| compound | symmetry | system | observed | theory | remark | mean atomic volume [Å^3/atom] |
|---|---|---|---|---|---|---|
| Li2InGaSe2Te2 | C2, No. 5 | - | - | PET-OMAD-S+D3(BJ) (machine-learned potential) | - | 26 |
| C2H6Hg2O6S2 | C2/c, No. 15 | P = 6 GPa | - | rVV10 | - | 11 |
| ordered In0.6Al0.4P | P4/mmm, No. 123 | - | - | GFN1-xTB (tight binding) | - | 20 |
| In2GaBP4 | Aem2 | - | - | PET-OMat-S+D3(BJ) (machine-learned potential) | - | 20 |
| HfSnSe4 | P-3m1, No. 164 | biaxially strained by +2% in the (0001) plane | - | r2SCAN+D3(BJ) | - | 26 |
| MoNiAg2Al6 | Amm2, No. 38 | P = 9 GPa | - | PET-MAD-S 1.6 (machine-learned potential) | - | 14 |
| TiCoPtAl | I-4m2, No. 119 | - | - | SevenNet-0 (machine-learned potential) | - | 14 |
| ZrTaSn2S8 | P2/m, No. 10 | biaxially strained by +1.2% in the (100) plane | - | rev-vdW-DF2 | - | 23 |
| MoSi2-type Ti2Pd | I4/mmm, No. 139 | +0.5% strain applied along the [001] axis | unstrained Ti2Pd (I4/mmm): volume = 16.00 Å³/atom (diffraction) | PET-OMat-S (machine-learned potential) | - | 16 |
| Mg4ZnS4Se | P1, No. 1 | - | - | PET-OMat-S (machine-learned potential) | - | 23 |
| BaSi2 | P4332 | -1.2% biaxial strain in the (001) plane | unstrained BaSi2 (P-3m1): volume = 25.20 Å³/atom (diffraction) | r2SCAN | - | 25 |
| C2H5Cl | P21/c | at 3 GPa | C2H5Cl (P21/c) at ambient pressure: volume = 10.85 Å³/atom (100 K, diffraction) | rVV10 | - | 9 |
| PbTiH4 | R-3m, No. 166 | - | - | HSE06 | - | 11 |
| BaPb4Se5 | Immm, No. 71 | - | - | WC | - | 30 |
| MoAu8 | I4/mmm | - | - | PBEsol | - | 17 |
| GaAl4N2P3 | I-4m2 | - | - | MACE-MPA-0 (machine-learned potential) | - | 16 |
| Ta2Ti2WRu3 | P4mm | - | - | HSE06 | - | 15 |
| Mg2ZrMnN4 | P2/m, No. 10 | - | - | SevenNet-0 (machine-learned potential) | - | 11 |
| Mn2Ru5RhGa4 | Cm, No. 8 | biaxially strained by +1% in the (010) plane | - | r2SCAN | not the ground state | 14 |
| Y3Ru2Zn4 | C2/m, No. 12 | biaxially strained by +3% in the (001) plane | - | r2SCAN | - | 20 |
| Ca6SO2Br6 | P-31m, No. 162 | - | - | r2SCAN+D3(BJ)-ATM | - | 25 |
| chalcopyrite CuAlSe2 | - | -1% strain applied along the [001] axis | unstrained CuAlSe2 (I-42d): volume = 21.54 Å³/atom (diffraction) | HSE06 | - | 22 |
| NaAgTa2N4 | P1, No. 1 | P = 2 GPa | - | r2SCAN | - | 15 |
| In2AlBSb4 | Amm2 | - | - | TPSS | - | 30 |